| formula | symmetry | case | functional | remark | result | expt. |
|---|---|---|---|---|---|---|
| vanadium(IV) oxide(B) | - | (100) facet, 5.7 Å film | PBE | - | surface energy 0.31 J/m2 | - |
| N2NbTi | I4_1/amd | (001) facet, 4.3 Å film | PBEsol | - | mean distance to the nearest neighbour 2.117 Å; distance between the film's outermost nuclei 2.365 Å; shortest distance between two atoms 2.097 Å | - |
| SnGeTe2 | Cm | (010) surface, 8.6 Å film | optB86b-vdW | - | calculated band gap 0.45 eV | - |
| rock-salt scandium monoantimonide | Fm-3m | - | PBE+rVV10L | - | density of states within about 0.2 eV of the Fermi level 0.185 states/eV per atom; mean Fermi velocity 6.607 10⁵ m/s | - |
| TiIrSi2 | Pmc21 | (010) surface, 4.6 Å film | PBEsol | - | density of states within about 0.2 eV of the Fermi level 0.742 states/eV per atom | - |
| Al2CuNi | P4/mmm | (110) facet, 8.2 Å film | PBE | doubtful | density of states within about 0.2 eV of the Fermi level 0.365 states/eV per atom | - |
| Bi2Sb2SeTe5 | - | Cd_Sb (next to 1 Se and 5 Te) in a sheet, 1 in 4 | PET-OMat-S (machine-learned potential) | - | substitution energy -0.06 eV | - |
| HgMgS6Si2 | R3 | - | MACE-MPA-0 (machine-learned potential) | - | volume 19.3 Å³/atom | - |
| C5Hf2WZr2 | R-3m | N_C (next to 6 Zr), 6.67% N | PBE | doubtful: the cells may differ in a second way, such as a distortion that only some of them made, so their differences needn't come from the stated change | density of states within about 0.4 eV of the Fermi level 0.220 states/eV per atom | - |
| marcasite-type ruthenium diarsenide | - | Ir_Ru, 1 in 8 | PW91 | doubtful | net spin moment of the cell 0.001 μB; largest spin moment on one atom 0.000 μB | - |
| LiNaS2 | C2/m | - | PBE | doubtful: it includes the strain energy of another functional's geometry | formation energy -0.84 eV/atom | - |
| Bi3SbTe6 | Pm | sheet, 1 layer | PBE+D3(BJ) | - | mean distance to the nearest neighbour 3.051 Å; height between the outermost atoms 7.554 Å; lattice constant a 4.311 Å; lattice constant b 7.482 Å | - |
| AlGaIn2Se2Te2 | Pm | - | HSE06 | doubtful: it includes the strain energy of another functional's geometry | energy of mixing from InGaSeTe and InAlSeTe in the Pm structure 15.57 meV/atom | - |
| 2H-WSSe | P63mc | sheet, 1 layer | GLLB-SC | - | hole mass (harmonic mean over directions) 0.462 m_e | - |
| Ge5Si3Sn2 | Cm | V_Si^{0} (site 1 of 2), 30-atom cell | MS2 | - | calculated gap between filled and empty levels 0.000 eV | - |
| HfMoSi | Pnma | (100) facet, 3.5 Å film | PBE | - | work function 3.39 eV | - |
| Al4SbAs3 | P-43m | - | LDA | - | Vickers hardness (empirical estimate) 5.973 GPa; longitudinal speed of sound in a polycrystal 5.535 km/s; transverse speed of sound in a polycrystal 3.157 km/s; elastic Debye temperature 363.3 K | - |
| epsilon-molybdic oxide | - | P_O (site 2 of 3), 1 in 24 | rVV10 | doubtful: the moment doesn't fit the electron count, so bands are partly filled on this k-mesh | net spin moment of the cell 0.760 μB; largest spin moment on one atom 0.060 μB | - |
| cubic scandium mononitride | - | (001) facet, 9.0 Å film | PBE | - | ionization energy 3.52 eV | - |
| Fe2NiPt | Pmmm | (110) facet, 6.4 Å film | PBEsol | - | work function 5.12 eV | - |
| W2Mo3 | Fmmm | - | EAM (force field) | - | volume 15.8 Å³/atom | - |
| α-quartz silicon dioxide | - | (0001) facet, 5.5 Å film | HSE06@PBE | - | electron affinity 4.12 eV | SiO2 (amorphous): electron affinity = 0.9 eV (298 K) |
| O4RuW | Cmmm | (010) facet, 3.4 Å film | r2SCAN | - | calculated band gap 0.00 eV | - |
| MgMnTe2 | P-4m2 | - | PBE | - | largest spin moment on one atom 4.162 μB | - |
| beta-ruthenium tetraphosphide | P-1 | - | HSE06@PBE | - | calculated smallest direct gap 2.149 eV | band gap = 0.64 eV (h, triclinic, powder, 400 to 550 K, thermal gap, twice the resistivity activation energy, resistivity vs temperature) |
| AuCuY2 | Fm-3m | - | WC | doubtful: it includes the strain energy of another functional's geometry | energy of mixing from YCu and YAu in the Pm-3m structure 1.089 meV/atom | - |
| Mo2S3Se | Cm | - | LDA | doubtful: it includes the strain energy of another functional's geometry | formation energy -1.04 eV/atom | - |
| GeMg2O6Si | R3 | Bi_Ge, 1 in 4 | PBE | - | net spin moment of the cell 1 μB; largest spin moment on one atom 0.173 μB | - |
| MoWS4 | C2/m | sheet, 1 layer | vdW-DF-C09 | - | calculated smallest direct gap 1.829 eV | bulk MoWS4 (alloy, P63/mmc): smallest direct gap = 1.92 eV (80 K, reflectance) |
| Mo2W | Fmmm | (001) facet, 6.7 Å film | PBEsol | - | work function 4.72 eV | - |
| FeRuScTa | P4mm | (110) facet, 4.4 Å film | PBEsol | - | density of states within about 0.2 eV of the Fermi level 1.276 states/eV per atom; spin polarisation near the Fermi level -44.08 %; largest spin moment on one atom 1.548 μB | - |
| MoGeSi | I4mm | - | LDA | - | density of states within about 0.4 eV of the Fermi level 0.198 states/eV per atom | - |